Crystal & Space group & Method & Result & expt. \\
\hline
Re2Al intermetallic & No. 139 & PBEsol & a-axis lattice constant 2.972 Å; unit cell dimension c 9.577 Å & a = 2.98, c = 9.58 Å (powder) \\
Sc5Ga3 intermetallic & No. 193 & optB88-vdW & a-axis lattice constant 8.058 Å; unit cell dimension c 5.920 Å & a = 8.067, c = 6.036 Å (Si3Mn5 type) \\
zincblende InP & - & optB86b-vdW & a-axis lattice constant 5.919 Å & a = 5.869 Å (zincblende, table headed low temperature) \\
spinel CdCr2O4 & - & revPBE+D3 & a-axis lattice constant 8.631 Å & a = 8.58 Å (spinel) \\
erbium palladium antimonide ErPdSb & No. 216 & optB86b-vdW & a-axis lattice constant 6.509 Å & a = 6.472 Å (single crystal, single-crystal X-ray diffraction) \\
Al2O4Zn spinel & - & r²SCANh & a-axis lattice constant 8.058 Å & a = 8.101 Å (gahnite (spinel)) \\
δ-H2Ti & No. 225 & PBE & a-axis lattice constant 4.422 Å & a = 4.454 Å (CaF2 type) \\
kesterite Cu2GeSe4Zn & - & LDA & a-axis lattice constant 5.499 Å; unit cell dimension c 10.947 Å & a = 5.61 Å (X-ray diffraction) \\
P2S6Sn2 & No. 7 & MS2 & a-axis lattice constant 6.610 Å; unit-cell parameter b 7.610 Å; unit cell dimension c 11.430 Å; crystallographic angle β 124.28 degrees & a = 6.529, b = 7.485, c = 11.317 Å (on the paper's own axes) \\
HgCl2 & Pnma & vdW-DF2 & a-axis lattice constant 13.029 Å; unit-cell parameter b 6.251 Å; unit cell dimension c 4.473 Å & a = 12.735, b = 5.963, c = 4.325 Å (diffraction, on the paper's own axes) \\
RbCuZrS3 & Cmcm & HSEsol & a-axis lattice constant 3.730 Å; unit-cell parameter b 14.576 Å; unit cell dimension c 9.717 Å & a = 3.76 Å (single crystal, 293 K, single-crystal X-ray diffraction, on the paper's own axes) \\
nickelphosphide (Ni3P) & - & BEEF-vdW & a-axis lattice constant 8.999 Å; unit cell dimension c 4.403 Å & a = 8.956 Å (Ni3P type, XRD) \\
nickel boride Ni2B & No. 140 & r²SCAN-L & a-axis lattice constant 4.959 Å; unit cell dimension c 4.250 Å & a = 4.993, c = 4.249 Å (CuAl2 type) \\
Zr5Sn3 intermetallic & No. 193 & vdW-DF-cx & a-axis lattice constant 8.452 Å; unit cell dimension c 5.734 Å & a = 8.461 Å (Mn5Si3 type) \\
α-F3Ga & - & HSE06 & a-axis lattice constant 5.084 Å; unit cell dimension c 13.091 Å & a = 5.012, c = 12.99 Å (293 K, diffraction) \\
europium iridium germanide EuIrGe3 & No. 107 & BLYP & a-axis lattice constant 4.570 Å; unit cell dimension c 10.312 Å & a = 4.43, c = 10.041 Å (tetragonal BaNiSn3-type, powder XRD) \\
Ca3Al2Si3O12 & Ia-3d & revTPSS & a-axis lattice constant 11.884 Å & a = 11.85 Å (grossularite) \\
Bi6Cu3IS10 & No. 62 & HSEsol & a-axis lattice constant 17.303 Å; unit-cell parameter b 3.959 Å; unit cell dimension c 27.127 Å & a = 17.476, b = 4.008, c = 27.391 Å (296 K, diffraction, on the paper's own axes) \\
rocksalt NZr & - & LAK & a-axis lattice constant 4.627 Å & a = 4.56 Å (NaCl type) \\
hP12-B2W & No. 194 & vdW-DF-cx & a-axis lattice constant 3.009 Å; unit cell dimension c 14.005 Å & a = 2.986, c = 13.887 Å (polycrystal, Guinier X-ray powder diffraction) \\
β-Si2Th & - & PBE & a-axis lattice constant 4.129 Å; unit cell dimension c 4.161 Å & a = 4.136, c = 4.126 Å (AlB2 type, high-temperature phase) \\
Ga4SnSe7 & Pc & B3LYP & a-axis lattice constant 7.837 Å; unit-cell parameter b 6.922 Å; unit cell dimension c 13.515 Å; crystallographic angle β 105.64 degrees & a = 7.577, b = 6.666, c = 13.023 Å (293 K, X-ray diffraction, on the paper's own axes) \\
rutile O2Os & - & rVV10 & a-axis lattice constant 4.534 Å; unit cell dimension c 3.251 Å & a = 4.51, c = 3.19 Å (tetragonal) \\
rock-salt RbBr & Fm-3m & RPBE & a-axis lattice constant 7.254 Å & a = 6.89 Å (298 K) \\